DFT results

Compound  Space group  System  Method  Remark  Result  expt.
OSn  Fm-3m  -  PBEsol+U  -  bulk modulus B_0 107 GPa  OSn (P4/nmm): bulk modulus 35 GPa
WMoSe2Te2  P3m1  +2.25% biaxial strain in the (0001) plane  HSE06@PBE  doubtful: the step to a band edge, which was taken from another method's bands, may not hold here  theoretical E_gap 0.7 eV  -
O8Rb3Ta  I-42m  -  r²SCAN  -  average volume per atom 17 Å^3/atom  volume 16.76 Å³/atom (diffraction)
GaIn2O6Y  R3  -  MACE-MPA-0+D3(BJ) (machine-learned potential)  -  isotropic shear modulus μ (Hill approximation) 60.57 GPa; polycrystalline Young's modulus (Hill) 160.7 GPa; elastic tensor component C11 267.2 GPa; elastic tensor component C12 142.8 GPa; elastic tensor component C13 97.40 GPa; elastic tensor component C33 204.4 GPa  -
Ti3VCN3  Amm2  -  SCAN  -  electronic density of states near the Fermi level (within about 0.2 eV) 0.411 states/eV per atom  -
Fe2Mn  Cmmm  -  revPBE  -  electronic density of states near the Fermi level (within about 0.2 eV) 1.071 states/eV per atom; spin polarisation near the Fermi level 52.47 %; maximum spin magnetic moment on a single atom 2.321 Bohr magnetons  -
AlAs2Ga2P  P3m1  uniaxial strain ∥ [0001]: -2.4%  MACE-MPA-0 (machine-learned potential)  -  average volume per atom 22 Å^3/atom  -
HfGeO4  Cmmm  on the lattice of HfSnO4  PBE  without LO-TO splitting  top zone-centre optical mode 649 cm⁻¹  -
LiCl  P63mc  +1.6% uniaxial strain along [0001], other dimensions held  GW (G0W0@LDA)  -  theoretical E_gap 8.8 eV  unstrained LiCl (NaCl structure, Fm-3m): band gap 9.4 eV
Ca2O6TiZr  I4/m  in the unit cell of Sr2ZrTiO6  PBEsol  -  nearest-neighbor distance averaged over all atoms 2.095 angstrom; average Ca-site bond length (12 nearest neighbors) 2.842 angstrom  -
OPb  -  2D form, biaxial strain ε_∥ = +1%  PBE  -  wavenumber of the lowest-lying optical phonon at the Brillouin zone centre (negative if imaginary) 75.08 cm⁻¹  -
TaWCSi  R3m  +2% biaxial strain in the (0001) plane, other dimensions held  PBE  -  nearest-neighbor distance averaged over all atoms 2.303 angstrom; shortest bond length from C to its first coordination sphere 2.134 angstrom; longest center-to-vertex distance in the C coordination polyhedron 2.198 angstrom  -
Al2BInN4  Cm  -  HSE06@PBE  -  theoretical E_gap 2.9 eV  -
BiBrHg2  R3m  -  LDA  -  theoretical E_gap 0.0 eV  -
Ir2Ni6TiSi3  Pm  -  PET-OMat-S (machine-learned potential)  -  wavenumber of the lowest-lying optical phonon at the Brillouin zone centre (negative if imaginary) 70.13 cm⁻¹  -
HfO4Si  F-43m  (111) in-plane biaxial strain of +1%  PBE  -  effective mass of electrons 0.65 m_e  -
TaNb3S8  P3m1  -  PBE  doubtful  electronic density of states near the Fermi level (within about 0.4 eV) 0.671 states/eV per atom  -
PtS2Se2Sn  -  2D form, uniaxial strain of +1% in the sheet plane, transverse to the shortest primitive vector  PBE0@PBE  -  theoretical E_gap 2.3 eV  -
cristobalite-type AsBO4  I-4  (110) in-plane biaxial strain of +1.5%  PBEsol  -  wavenumber of the lowest-lying optical phonon at the Brillouin zone centre (negative if imaginary) 192.4 cm⁻¹; orientationally averaged electronic relative permittivity ε_r,∞ 3.069; static refractive index n(0) averaged over directions 1.752  unstrained AsBO4 (tetragonal, I-4): refractive index 1.68 (at 589 nm)
MnNiPdPt  Pmmm  -  PET-OMat-S (machine-learned potential)  -  wavenumber of the lowest-lying optical phonon at the Brillouin zone centre (negative if imaginary) 119.8 cm⁻¹  -
HfZrSe10  -  sheet, +1% biaxial strain in its plane  r2SCAN+SOC  -  ionization energy 5.4 eV  -
Ni4AgCuSn2  R-3m  +2.25% uniaxial strain along [0001], other dimensions held  PBEsol  -  nearest-neighbor distance averaged over all atoms 2.562 angstrom; shortest bond length from Sn to its first coordination sphere 2.559 angstrom; longest center-to-vertex distance in the Sn coordination polyhedron 3.028 angstrom  -
Lu2Si2O7  Fd-3m  -  MACE-MPA-0 (machine-learned potential)  -  ΔH_f -3.3 eV per atom  -
O5SiW  I4mm  -  PBEsol  -  theoretical E_g (direct) 1.695 eV  -